* HfCl₄ in #13: PBE+D3(BJ) a-axis lattice constant 6.310 Å, cell parameter along the b axis 7.386 Å, unit-cell parameter c 6.176 Å, density 3.900 g/cc, ⟨dNN⟩ 2.376 Å, β angle of the conventional unit cell 108.6 degrees; vs observed: a = 6.327, b = 7.377, c = 6.2 Å (diffraction, on the paper's own axes), density = 3.9 g/cm³
* MgY₂NiAg in #65, (100)-plane biaxial strain: +4.5%: PBEsol a-axis lattice constant 10.27 Å, cell parameter along the b axis 11.64 Å, unit-cell parameter c 3.771 Å, density 5.429 g/cc, ⟨dNN⟩ 2.781 Å, shortest Ni–neighbor distance in the first coordination shell 2.457 Å
* K2PtC2 in P-3m1: PBE a-axis lattice constant 5.188 Å, unit-cell parameter c 5.224 Å, density 4.055 g/cc, ⟨dNN⟩ 2.122 Å, shortest Pt–neighbor distance in the first coordination shell 1.974 Å, longest Pt–neighbour distance in the first coordination sphere 1.974 Å; vs observed: a = 5.094, c = 5.227 Å (4 K, neutron powder diffraction)
* Rb₂PtS₂ in #71, (001)-plane biaxial strain: -1.5%: PBE a-axis lattice constant 3.633 Å, cell parameter along the b axis 7.265 Å, unit-cell parameter c 10.10 Å, density 5.359 g/cc, ⟨dNN⟩ 2.785 Å, shortest S–neighbor distance in the first coordination shell 2.380 Å; vs observed: Rb2PtS2 (Immm): a = 3.64, b = 7.33, c = 9.87 Å (diffraction, on the paper's own axes)
* BaGe in #63, +1% strain applied along the [100] axis: PBE a-axis lattice constant 5.147 Å, cell parameter along the b axis 12.18 Å, unit-cell parameter c 4.341 Å, density 5.126 g/cc, ⟨dNN⟩ 3.080 Å, shortest Ge–neighbor distance in the first coordination shell 2.680 Å; vs observed: BaGe (Cmcm): a = 5.057, b = 11.942, c = 4.299 Å (diffraction, on the paper's own axes)
* CdI2-type HfS₂, (0001)-plane biaxial strain: +1.5%: PBE+D3(BJ) a-axis lattice constant 3.652 Å, unit-cell parameter c 5.721 Å, density 6.095 g/cc, ⟨dNN⟩ 2.547 Å, shortest S–neighbor distance in the first coordination shell 2.547 Å, longest S–neighbour distance in the first coordination sphere 2.547 Å; vs observed: unstrained HfS2 (P-3m1): a = 3.635, c = 5.856 Å, density = 6.03 g/cm³
* Li₃AuCr₂O₆ in #12: PBE+U a-axis lattice constant 5.178 Å, cell parameter along the b axis 9.143 Å, unit-cell parameter c 5.235 Å, β angle of the conventional unit cell 106.5 degrees
* AlB5N3P3 in P3m1: rev-vdW-DF2 a-axis lattice constant 3.013 Å, unit-cell parameter c 20.21 Å, density 2.257 g/cc, ⟨dNN⟩ 1.741 Å
* Na₂SnPbI₆ in #123, pressurized to 1.5 GPa: PBEsol a-axis lattice constant 8.494 Å, unit-cell parameter c 6.032 Å, density 4.324 g/cc, ⟨dNN⟩ 3.240 Å, shortest Sn–neighbor distance in the first coordination shell 2.972 Å, longest Sn–neighbour distance in the first coordination sphere 3.016 Å
* GeSiO4 in Cmmm, +1.5% biaxial strain in the (001) plane: PBEsol a-axis lattice constant 6.153 Å, cell parameter along the b axis 6.221 Å, unit-cell parameter c 2.762 Å, density 5.173 g/cc, ⟨dNN⟩ 1.819 Å, shortest Si–neighbor distance in the first coordination shell 1.795 Å
* Tb₂Ni₃B₆ in #65: PBE a-axis lattice constant 7.734 Å, cell parameter along the b axis 8.667 Å, unit-cell parameter c 3.484 Å
* GeO₂ in #20: PBE a-axis lattice constant 5.091 Å, cell parameter along the b axis 9.163 Å, unit-cell parameter c 8.754 Å, density 3.404 g/cc, ⟨dNN⟩ 1.768 Å, minimum nearest-neighbour distance for Ge 1.757 Å; vs observed: GeO2 (phase not stated): density = 4.28 g/cm³
* NbMoS₄ in #187, (0001)-plane biaxial strain: +4.5%: PBE+D3(BJ) a-axis lattice constant 3.371 Å, unit-cell parameter c 11.83 Å, density 4.522 g/cc, ⟨dNN⟩ 2.469 Å, shortest S–neighbor distance in the first coordination shell 2.454 Å, longest S–neighbour distance in the first coordination sphere 2.484 Å
* Hg2ZnTe3 in C2: PBEsol a-axis lattice constant 7.438 Å, cell parameter along the b axis 4.572 Å, unit-cell parameter c 10.04 Å, density 8.270 g/cc, ⟨dNN⟩ 2.682 Å, β angle of the conventional unit cell 92.48 degrees
* InSb in #59: PBE a-axis lattice constant 5.583 Å, cell parameter along the b axis 6.147 Å, unit-cell parameter c 3.295 Å, density 6.948 g/cc, ⟨dNN⟩ 3.074 Å, shortest Sb–neighbor distance in the first coordination shell 3.074 Å; vs observed: InSb (F-43m): density = 5.775 g/cm³ (298 K)
* CdGeAs₄N₂ in #187: PBEsol a-axis lattice constant 2.953 Å, unit-cell parameter c 17.48 Å, density 6.451 g/cc, ⟨dNN⟩ 2.461 Å
* ZrO2 in Pca21, +0.5% biaxial strain in the (001) plane: PBEsol a-axis lattice constant 5.283 Å, cell parameter along the b axis 5.075 Å, unit-cell parameter c 5.054 Å, density 6.040 g/cc, ⟨dNN⟩ 2.069 Å, shortest O–neighbor distance in the first coordination shell 2.039 Å; vs observed: ZrO2 (Pca21): a = 5.26, b = 5.068, c = 5.077 Å (diffraction, on the paper's own axes); unstrained ZrO2 (phase not stated): density = 5.8 g/cm³ (fused material)
* HfTiN in #31, +3.6% strain applied along the [010] axis: PBE a-axis lattice constant 3.128 Å, cell parameter along the b axis 5.394 Å, unit-cell parameter c 5.016 Å, density 9.434 g/cc, ⟨dNN⟩ 2.142 Å, shortest Hf–neighbor distance in the first coordination shell 2.229 Å
* HgZnSe2 in R3m: PBEsol a-axis lattice constant 4.149 Å, unit-cell parameter c 20.54 Å, density 6.897 g/cc, ⟨dNN⟩ 2.496 Å, shortest Zn–neighbor distance in the first coordination shell 2.430 Å, longest Zn–neighbour distance in the first coordination sphere 2.499 Å
* RuCo2PtSi8 in Pmmm, at 12 GPa: PBEsol a-axis lattice constant 3.701 Å, cell parameter along the b axis 5.715 Å, unit-cell parameter c 7.393 Å, density 6.783 g/cc, ⟨dNN⟩ 2.279 Å, mean bond length between the Pt site and its 8 nearest neighbours 2.446 Å
* InAl₂Sb₃ in #1, +1.5% strain applied along the [001] axis: r²SCAN a-axis lattice constant 4.440 Å, cell parameter along the b axis 7.828 Å, unit-cell parameter c 11.78 Å, density 4.694 g/cc, ⟨dNN⟩ 2.700 Å, shortest Sb–neighbor distance in the first coordination shell 2.648 Å
* WReSe₂Te₂ in #187: r2SCAN+D3(BJ) a-axis lattice constant 3.370 Å, unit-cell parameter c 13.70 Å, density 9.654 g/cc, ⟨dNN⟩ 2.620 Å
* VMnFe₄ in #187: PBEsol (remark: doubtful) a-axis lattice constant 4.597 Å, unit-cell parameter c 7.460 Å, density 8.008 g/cc, ⟨dNN⟩ 2.382 Å, shortest V–neighbor distance in the first coordination shell 2.654 Å, longest V–neighbour distance in the first coordination sphere 2.833 Å
* GaAlNP in #25: PBEsol a-axis lattice constant 3.488 Å, cell parameter along the b axis 3.530 Å, unit-cell parameter c 4.895 Å, density 3.903 g/cc, ⟨dNN⟩ 2.063 Å